C15 ZrCr2
functional: HSEsol
remark: in its own antiferromagnetic order
net magnetic moment: 0.00 μB per atom

bcc Fe (Im-3m)
functional: r2SCAN+D4
net magnetic moment: 2.65 μB per atom
measured: saturation moment per atom = 2.2 μB (bcc)

RuO2 (Pa-3)
functional: SCAN
remark: in its own antiferromagnetic order
net magnetic moment: 0.00 μB per atom

zinc-blende copper monofluoride
functional: B3LYP
net magnetic moment: 0.00 μB per atom

Heusler Ni2ZrAl
functional: rev-vdW-DF2
net magnetic moment: 0.00 μB per atom

C40 niobium disilicide (P6222)
functional: r2SCAN-L
net magnetic moment: 0.00 μB per atom

marcasite-type FeSe2 (Pnnm)
functional: PBE+U
remark: in its own antiferromagnetic order
net magnetic moment: 0.00 μB per atom

C15 ZrV2
functional: HSEsol
net magnetic moment: 0.13 μB per atom

polydymite (trinickel tetrasulfide)
functional: AM05
net magnetic moment: 0.00 μB per atom

hcp elemental erbium
functional: LAK
remark: 4f moments left out
net magnetic moment: 0.66 μB per atom
measured: saturation moment per atom = 9.1 μB (0 K)

GdFe3(BO3)4 (R32)
functional: r2SCAN+D4
remark: in its own antiferromagnetic order
net magnetic moment: 0.00 μB per atom

AlB2-type uranium diboride
functional: PBE0
remark: in its own antiferromagnetic order
net magnetic moment: 0.00 μB per atom

A15 Nb3Ir
functional: DFT-PBE
net magnetic moment: 0.00 μB per atom

TmNi2B2C (I4/mmm)
functional: vdW-DF2
remark: 4f moments left out
net magnetic moment: 0.00 μB per atom

orthorhombic CePt (Cmcm)
functional: r2SCANh
net magnetic moment: 0.59 μB per atom

Ni3V2O8 (Cmce)
functional: r2SCANh
net magnetic moment: 0.15 μB per atom